{"compound": "AuAgPb₃", "space_group": "C2, No. 5", "method": "DFT-LDA", "D(E) averaged from about 0.2 eV below to about 0.2 eV above E_F [states/eV per atom]": 0.438}
{"compound": "TiCoNi₃Si₁₀", "space_group": "R3m, No. 160", "method": "r²SCAN", "D(E) averaged from about 0.4 eV below to about 0.4 eV above E_F [states/eV per atom]": 0.261}
{"compound": "PdS", "space_group": "P6₃/mmc, No. 194", "method": "GGA-PBE", "volume [Å³/atom]": 16, "measured": "PdS (P42/m): volume 17.07 Å³/atom (diffraction)"}
{"compound": "Ga2AlN3", "space_group": "P3m1", "method": "PET-MAD-S 1.6+D3(BJ) (machine-learned potential)", "formation energy from the elements [eV atom⁻¹]": -1.0}
{"compound": "L21 Ru₂FeSi", "system": "fixed Ru₂GeSi cell", "method": "r²SCAN", "calculated E_gap [eV]": 0.0}
{"compound": "CaMn₂Pb₂", "space_group": "I4/mmm, No. 139", "system": "antiferromagnetic order between adjacent (110) planes", "method": "DFT-LDA", "D(E) averaged from about 0.4 eV below to about 0.4 eV above E_F [states/eV per atom]": 0.797, "largest local spin magnetic moment μ_spin [Bohr magnetons]": 3.606}
{"compound": "MgH₂MoO₅", "space_group": "P1̄, No. 2", "system": "[001] axis strained uniaxially by +1%", "method": "GGA-PBE", "volume [Å³/atom]": 12, "measured": "unstrained MgH2MoO5 (P-1): volume 11.79 Å³/atom (diffraction)"}
{"compound": "In3GaSb4", "space_group": "P-43m", "method": "MACE-MPA-0 (machine-learned potential)", "formation energy from the elements [eV atom⁻¹]": -0.1}
{"compound": "SnSi3C2Ge2", "space_group": "Cm", "system": "-2% uniaxial strain along [001]", "method": "GGA-PBE", "D(E) averaged from about 0.2 eV below to about 0.2 eV above E_F [states/eV per atom]": 0.079}
{"compound": "Nb2Co21B6", "space_group": "Fm-3m", "method": "GGA-PBE", "largest local spin magnetic moment μ_spin [Bohr magnetons]": 1.600}
{"compound": "Sn3N4", "space_group": "I-43d", "method": "GGA-PBEsol", "Voigt–Reuss–Hill shear modulus [GPa]": 39.49, "E_Hill [GPa]": 101.0, "elastic modulus C11 [GPa]": 97.01, "elastic modulus C12 [GPa]": 65.70, "elastic modulus C44 [GPa]": 72.03, "measured": "Sn3N4 (γ, spinel, Fd-3m): shear modulus 64 GPa (nanoindentation)"}
{"compound": "WMoS₂Se₂", "space_group": "P3m1, No. 156", "system": "biaxial ε_∥ = -3%, (0001) plane", "method": "PET-MAD-S 1.6+D3(BJ) (machine-learned potential)", "E_strained − E_unstrained [meV atom⁻¹]": 28.21, "avg. in-plane stress (+ = tension) [GPa]": -7.974}
{"compound": "FeBr₃", "space_group": "R3̄, No. 148", "method": "DFT-LDA", "remark": "not the ground state", "net spin moment [Bohr magnetons per atom]": 1.2}
{"compound": "Fe₂Co₃Cu₃", "space_group": "P4mm, No. 99", "system": "biaxial ε_∥ = +1.2%, (001) plane", "method": "SevenNet-0 (machine-learned potential)", "volume [Å³/atom]": 11}
{"compound": "GeTi3O8", "space_group": "P312", "system": "-3% uniaxial strain along [0001]", "method": "GGA-PBEsol", "remark": "doubtful", "hole effective mass (harmonic mean over directions) [m_0]": 1.833}
{"compound": "Sn₃GeSi₂N₈", "space_group": "Pm, No. 6", "system": "biaxial ε_∥ = -1.5%, (001) plane", "method": "MACE-MPA-0 (machine-learned potential)", "volume [Å³/atom]": 14}